{"compound": "orthorhombic BiOBr", "space_group": "Pnma, #62", "method": "DFT (r2SCAN)", "volume [Å³/atom]": 22.4, "expt.": "BiOBr (P4/nmm): volume = 20.64 Å³/atom (diffraction)"}
{"compound": "orthorhombic NiGe", "space_group": "Pnma, #62", "method": "DFT (PBEsol)", "density of states within about 0.4 eV of the Fermi level [states/eV per atom]": 0.336}
{"compound": "β-Sn", "space_group": "I41/amd, #141", "method": "DFT (PBEsol)", "volume [Å³/atom]": 26.7, "expt.": "volume = 27.06 Å³/atom (298 K, diffraction)"}
{"compound": "CuZn", "space_group": "R-3m", "system": "(11-20) surface, 3.9 Å film", "method": "DFT (PBEsol)", "surface energy [J/m2]": 1.98}
{"compound": "Ge3SSeTe", "system": "Ga dopant on a Ge site (next to 3 Se) in a sheet, substituted fraction x = 1/12", "method": "PET-MAD-S 1.6 (machine-learned potential)", "remark": "doubtful: it includes the strain energy of another functional's geometry", "substitution energy [eV]": -0.57}
{"compound": "fcc La", "space_group": "Fm-3m, #225", "method": "DFT (r2SCAN)", "density of states within about 0.4 eV of the Fermi level [states/eV per atom]": 1.643}
{"compound": "TiGeSi", "space_group": "C2/c", "method": "DFT (LDA)", "density of states within about 0.2 eV of the Fermi level [states/eV per atom]": 0.359}
{"compound": "cubic Al7Ga", "space_group": "Fm-3m, #225", "method": "DFT (PBE)", "formation energy [eV/atom]": 0.01}